Simulation summary

Q: What does DFT (r2SCAN) give for BaCuAuGe2 (I-4m2)?
A: The Im ε_inter at ħω = 3 eV is 13 and the Im ε_inter at ħω = 5 eV is 7.0.

Task: estimate the DFT (r2SCAN) result for BaLaRh2N2 (P-4m2).
Answer: ρλ along the worst axis 165 ×10⁻¹⁶ Ω m²

Task: estimate the r2SCAN+U result for SrNi2F6 (P-31m).
Answer: formation energy from the elements -2.94 eV/atom

Q: What does DFT (r2SCAN) give for Ca2HfTaN4 (P2/m)?
A: The bare intraband plasma frequency ħω_p is 4.41 eV, the minimum Drude plasma frequency over polarization directions is 4.06 eV, the energy of the lowest-lying plasmon is 1.70 eV, the transparency window width above the plasmon energy is 0.98 eV, the absorptance averaged over the solar spectrum in the opaque limit is 58 % and the T_lum (film thickness 10 nm) is 88 %.

Q: What does r2SCAN+U give for GaCrNbO6 (P42nm)?
A: The Nb 4d electron count per atom (filled states) is 2.4, the centre of gravity of the occupied Nb 4d states with respect to the top of the valence band is -4.35 eV, the O 2p electron count per atom (filled states) is 4.9 and the centre of gravity of the occupied O 2p states with respect to the top of the valence band is -3.07 eV.

Task: estimate the DFT (r2SCAN) result for Li4PtRhO6 (C2).
Answer: electron DOS effective mass 14 mₑ, effective density of states at the conduction band edge at 300 K 1.3e+21 cm⁻³, separation between the lowest conduction band and the next one of the same spin 2.01 eV, mh 5.8 mₑ, valence band DOS mass 7.9 mₑ and valence band effective density of states Nv at 300 K 5.6e+20 cm⁻³

Q: What does r2SCAN+U shifted to the HSE06 gap give for NiAuF6 (R-3)?
A: The RI (long-wavelength limit) is 2.02, the ε∞ is 4.08, the index of refraction at 589 nm is 2.23, the long-wavelength birefringence is 0.204, the birefringence at a wavelength of 589 nm is 0.383 and the direct-transition absorption onset at α = 1 × 10⁴ cm⁻¹ is 2.33 eV.

Task: estimate the DFT (r2SCAN) result for Sc2Mg2CuAgAu2 (P-4m2).
Answer: N(EF) 0.52 per eV per atom

Q: What does r2SCAN+rVV10 give for Ba2InO3I (P4/nmm)?
A: The Ba 5p electron count per atom (filled states) is 5.9, the centre of gravity of the occupied Ba 5p states with respect to the top of the valence band is -10.86 eV, the In 5s electron count per atom (filled states) is 0.6, the centre of gravity of the occupied In 5s states with respect to the top of the valence band is -4.91 eV, the In 5p electron count per atom (filled states) is 0.8 and the centre of gravity of the occupied In 5p states with respect to the top of the valence band is -2.74 eV.

Q: What does DFT (r2SCAN) give for Sc4Pd2ZnAl (R-3m)?
A: The nearest-neighbour Sc–Pd distance is 2.83 angstrom, the nearest-neighbour Sc–Zn distance is 2.83 angstrom and the nearest-neighbour Sc–Al distance is 2.90 angstrom.

Q: What does DFT (r2SCAN) give for Lu(CH3ON)2(HCO2)3 (C2)?
A: The energy above the convex hull is 119 meV/atom, the atomization energy per atom is 4.88 eV/atom and the mass density is 2.77 g/cm^3.

Task: estimate the r2SCAN+U result for KLiNpBr5 (C2/c).
Answer: atomic volume 35.8 Å³ per atom

Q: What does DFT (r2SCAN) give for CuGeP2 (I-42d)?
A: The N(EF) is 0.55 per eV per atom.

Q: What does DFT (r2SCAN) give for Y2(CN2)NBr (Cmmm)?
A: The nearest-neighbour C–N distance is 1.23 angstrom, the nearest-neighbour Y–N distance is 2.19 angstrom and the nearest-neighbour Y–Br distance is 3.17 angstrom.

Q: What does DFT (r2SCAN) give for KSn4(PO4)3 (R3c)?
A: The principal EFG component Vzz at the K site is 1.40 ×10²¹ V/m², the asymmetry parameter of the electric field gradient at K is 0.00, the magnitude of the K quadrupole coupling constant is 2.05 MHz, the highest pure quadrupole resonance frequency of potassium is 1.02 MHz, the principal EFG component Vzz at the P site is -0.43 ×10²¹ V/m² and the asymmetry parameter of the electric field gradient at P is 0.28.

Q: What does r2SCAN+rVV10 give for 2H-MoS2?
A: The bulk elastic modulus is 55 GPa.
Experimentally, it has a bulk modulus of 53.4 GPa (powder, energy-dispersive synchrotron XRD in a diamond anvil cell).

Q: What does DFT (r2SCAN) give for NaLa3GeS7 (P63)?
A: The effective mass of holes in the a–b plane is 1.8 mₑ and the hole effective mass along c is 0.78 mₑ.

Q: What does DFT (r2SCAN) give for Ba4CaSn3O12 (Im-3m)?
A: The Im ε_inter at ħω = 0.5 eV is 6.4, the Im ε_inter at ħω = 0.75 eV is 2.9, the Im ε_inter at ħω = 1 eV is 2.0, the Im ε_inter at ħω = 1.25 eV is 0.75, the Im ε_inter at ħω = 1.5 eV is 0.70 and the Im ε_inter at ħω = 2 eV is 0.31.

Q: What does r2SCAN+rVV10 give for Y6FeI10 (P-1)?
A: The modulus of the Y atomic spin moment with SO coupling is 0.15 Bohr magnetons, the modulus of the Fe atomic spin moment with SO coupling is 1.04 Bohr magnetons and the net spin magnetic moment including spin–orbit interaction is 2.00 μB per formula unit.

Q: What does DFT (r2SCAN) give for Cu2NiInS4 (I-42m)?
A: The principal EFG component Vzz at the S site is 4.15 ×10²¹ V/m², the asymmetry parameter of the electric field gradient at S is 0.87, the magnitude of the S quadrupole coupling constant is 6.96 MHz and the highest pure quadrupole resonance frequency of sulfur is 3.89 MHz.

Task: estimate the DFT (r2SCAN) result for Sc5Pd2Pt (I4/mcm).
Answer: avg. Bader charge (Sc) 1.44 e, avg. Bader charge (Pd) -1.99 e and avg. Bader charge (Pt) -3.22 e

Task: estimate the DFT (r2SCAN) result for 2H delafossite CuInO2.
Answer: shear modulus G 39.8 GPa, elastic modulus 109 GPa, lateral contraction ratio ν 0.37, mass density 6.39 g/cm^3, bulk modulus under hydrostatic loading 133 GPa and universal anisotropy factor AU 2.4

Q: What does r2SCAN+rVV10 give for C14H16MnN2O6 (P21/c)?
A: The avg. Bader charge (N) is -1.36 e, the avg. Bader charge (H) is 0.22 e, the avg. Bader charge (Mn) is 1.57 e, the avg. Bader charge (C) is 0.39 e and the avg. Bader charge (O) is -1.29 e.

Task: estimate the DFT (r2SCAN) result for Sc4NiIr2Zn (R-3m).
Answer: L* 68, CIELAB a* 5, CIE 1976 b* coordinate 7 and CIELAB chroma C* 8

Task: estimate the DFT (r2SCAN) result for Ca3NiIn3Ge2 (P-62m).
Answer: shear modulus G 43.2 GPa, elastic modulus 105 GPa, lateral contraction ratio ν 0.21, mass density 5.52 g/cm^3, bulk modulus under hydrostatic loading 61.1 GPa and universal anisotropy factor AU 0.25

Task: estimate the DFT (r2SCAN) result for Sc2ZrPdCu2Al3 (Amm2).
Answer: nearest-neighbour Cu–Al distance 2.50 angstrom, nearest-neighbour Pd–Al distance 2.59 angstrom, nearest-neighbour Sc–Pd distance 2.75 angstrom and nearest-neighbour Zr–Pd distance 2.81 angstrom

Task: estimate the r2SCAN+rVV10 result for Ag2GeTeS2 (Imm2).
Answer: avg. Bader charge (Ag) 0.38 e, avg. Bader charge (Ge) 0.98 e, avg. Bader charge (Te) -0.23 e and avg. Bader charge (S) -0.76 e

Q: What does DFT (r2SCAN) give for Sc4PdZn2In (R-3m)?
A: The Sc 3d electron count per atom (filled states) is 2.0, the Sc 3d-band center vs. EF (occupied states) is -1.79 eV, the Pd 4d electron count per atom (filled states) is 9.3, the Pd 4d-band center vs. EF (occupied states) is -3.65 eV, the Zn 3d electron count per atom (filled states) is 9.9 and the Zn 3d-band center vs. EF (occupied states) is -7.34 eV.

Task: estimate the r2SCAN+rVV10 result for La7SiBi2N2 (I4/mmm).
Answer: Bi 6s electron count per atom (filled states) 1.6, Bi 6s-band center vs. EF (occupied states) -10.98 eV, Bi 6p electron count per atom (filled states) 3.8, Bi 6p-band center vs. EF (occupied states) -2.53 eV, N 2p electron count per atom (filled states) 3.8 and N 2p-band center vs. EF (occupied states) -3.44 eV

Task: estimate the DFT (r2SCAN) result for Co4IrGa5 (P4/mmm).
Answer: real dielectric function ε1(633 nm) 2.5 and ε2 at 633 nm 17

Task: estimate the r2SCAN+U shifted to the HSE06 gap result for MgCr3(SO4)6 (R3).
Answer: computed energy difference ΔE (absorption onset minus band gap) 0.05 eV, direct-transition absorption onset at α = 10 × 10⁴ cm⁻¹ 1.53 eV, α_dir(589 nm) 5.5 per μm and theoretical maximum power conversion efficiency of a 0.5 μm thick solar cell from direct absorption 30.3 %

Task: estimate the DFT (r2SCAN) result for PdPt2Sn4 (C2/m).
Answer: DOS at EF with SOC 0.38 per eV per atom